Q: What does SCAN give for NaFeO6Br (P312)?
A: The net magnetization is 0.22 μB/atom.

Q: What does PET-OMat-S (machine-learned potential) give for MgHg3ZnTe5 (R3m)?
A: The volume per atom is 35.0 A^3/atom.

Q: What does r²SCAN give for Si (C2/m)?
A: The volume per atom is 20.9 A^3/atom.
Experiment gives Si (Fd-3m) a volume of 20.02 Å³/atom (300 K, diffraction).

Q: What does r²SCAN give for Sn2PbSi5 (Cm)?
A: The crystal density is 4.726 g/cm³, the average nearest-neighbor distance ⟨d_NN⟩ is 2.455 Å, the a is 13.85 Å, the cell length b is 4.167 Å, the c-axis length is 7.222 Å and the β (conventional cell) is 99.46 degrees.